compound  symmetry  case  method  remark  result  experiment
tetragonal Mg₂MnH₆  I4/mmm, No. 139  -  DFT (r2SCAN)  -  cell volume per atom 7.5 Å³ per atom  -
monoclinic K₂PbO₂ (potassium plumbite)  Cm, No. 8  -  HSE06+D3  -  calculated electronic band gap 2.85 eV  -
orthorhombic Ni₃S₂ (nickel subsulfide)  Cmcm, No. 63  -  DFT (r2SCAN)  -  enthalpy of formation -0.29 eV per atom  Ni3S2 (R32): formation enthalpy -202.9 kJ/mol (298 K)
tetragonal BaCdSiS₄  I4̄, No. 82  -  hybrid DFT (HSE06)  -  calculated direct band gap 3.56 eV  -
WMo3O8  P1  -  DFT (r2SCAN)  -  enthalpy of formation -2.08 eV per atom  -
monoclinic MoSCl₃  C2/c, No. 15  -  DFT-PBE  -  theoretical density 2.72 g/cm^3; formation energy with respect to competing phases 15 meV atom⁻¹; cohesive energy Ec 3.56 eV per atom  -
monoclinic SmTbMn₂O₆  P2₁/m, No. 11  -  r2SCAN+U+rVV10  4f moments left out  largest atomic magnetic moment 3.35 μB; saturation magnetic polarisation Js 0.81 T; energy change from FM to the most stable non-FM ordering 4 meV per magnetic atom  -
rhombohedral ScTi₃B₄N₂  R3̄m, No. 166  -  DFT-PBE  -  net magnetization 0.00 μB/atom  -
orthorhombic NdMg₂Pt₃Ga₃  Amm2, No. 38  -  DFT (r2SCAN)  -  enthalpy of formation -0.85 eV per atom  -
monoclinic RbNi₃O₆  C2/m, No. 12  -  DFT (r2SCAN)  -  cell volume per atom 13.8 Å³ per atom  -
RbKF4  P4/nbm  -  PBE0  -  calculated direct band gap 5.30 eV; theoretical density 3.02 g/cm^3; formation energy with respect to competing phases 54 meV atom⁻¹  -
tetragonal RhHgPb  P4/mbm, No. 127  -  PBEsol, Reuss's bound at 300 K  -  Reuss-averaged bulk modulus at room temperature (PBEsol) 92 GPa  -
wurtzite-derived Mg2SbN3  Cmc21  -  r2SCAN+rVV10  -  cell volume per atom 13.4 Å³ per atom  -
tetragonal BaSrMo₂O₆  P4/mmm, No. 123  -  DFT (r2SCAN)  -  cell volume per atom 13.0 Å³ per atom  -
tetragonal Rb₂AgMnF₆  I4/mmm, No. 139  -  r2SCAN+U  -  largest atomic magnetic moment 3.38 μB; saturation magnetic polarisation Js 0.29 T; energy change from FM to the most stable non-FM ordering 9 meV per magnetic atom  -
rhombohedral Al₇Se₁₀  R32, No. 155  -  HSEsol  -  net magnetization 0.00 μB/atom  -
AuPb2  Pnma  -  DFT (r2SCAN)  -  net magnetization 0.00 μB/atom  -
cubic Cu₂ZnO₄  Fd3̄m, No. 227  compare: mixture  PBEsol against the same mixture  -  formation energy with respect to competing phases (PBEsol) 75 meV atom⁻¹  -
monoclinic CsIr(PO₄)₂  C2/m, No. 12  -  DFT (r2SCAN)  -  theoretical density 4.64 g/cm^3; formation energy with respect to competing phases 11 meV atom⁻¹; cohesive energy Ec 5.01 eV per atom  -
4H-silicon carbide  P6₃mc, No. 186  -  r2SCANh  -  cell volume per atom 10.3 Å³ per atom  SiC (R3m): volume 10.33 Å³/atom (diffraction)
rhombohedral Fe₃NiSi₄  R3, No. 146  treated as non-magnetic  DFT (r2SCAN)  -  modulus of elasticity in shear 112 GPa; Young's modulus E 290 GPa  -
Fe2GaVO6  R3  -  r2SCAN+U  -  enthalpy of formation -2.00 eV per atom  -
tetragonal LaCo₂B₂  I4/mmm, No. 139  double counting: fixed, kelvin: 600  PBEsol+DMFT at 600 K with a fixed double counting, paramagnetic  -  calculated paramagnetic-phase band gap from dynamical mean-field theory 0.0 eV; DMFT mass enhancement 1.2; Sommerfeld coefficient γ per formula unit from DMFT 5.9 mJ/(mol K²); largest dynamically screened local magnetic moment along a single axis in the paramagnetic phase (DMFT) 0.1 μB; largest single-axis instantaneous local moment from dynamical mean-field theory 1.42 μB  LaCo2B2 (I4/mmm): band gap 0 eV (metallic, no gap)
trigonal Hf₃Te₂S₄  P3̄m1, No. 164  -  rev-vdW-DF2  -  enthalpy of formation -1.34 eV per atom  -
monoclinic CsMn₂AsPo  C2/m, No. 12  -  a test of r2SCAN+rVV10's magnetic order (no splitting calculated)  -  mean altermagnetic spin-splitting energy calculated with the HSE06 hybrid functional 0.000 eV  -
hexagonal BiVO₄ (bismuth vanadate)  P6₄22, No. 181  -  DFT-PBE  -  enthalpy of formation -1.90 eV per atom  -
monoclinic KFeBO₄  C2, No. 5  -  r2SCAN+U  -  net magnetization 0.00 μB/atom  -
monoclinic Ni₃ZnB₂  C2/m, No. 12  -  DFT-PBE  -  modulus of elasticity in shear 85 GPa; Young's modulus E 222 GPa  -
rhombohedral ScAl(OH)₆  R3̄, No. 148  -  DFT (r2SCAN)  -  ion-clamped dielectric constant (r²SCAN) 2.92  -
monoclinic Fe₃(H₂PO₄)(PO₄)(OH)₅·H₂O  Cm, No. 8  -  r2SCAN+U+rVV10  -  net magnetization 0.00 μB/atom  -
trigonal Rb₂Ra₂V₃F₁₂  P3̄m1, No. 164  -  r2SCAN+rVV10  -  enthalpy of formation -3.42 eV per atom  -
rhombohedral NaZn₄Bi₃  R3̄m, No. 166  -  DFT (r2SCAN)  -  modulus of elasticity in shear 10 GPa; Young's modulus E 27 GPa  -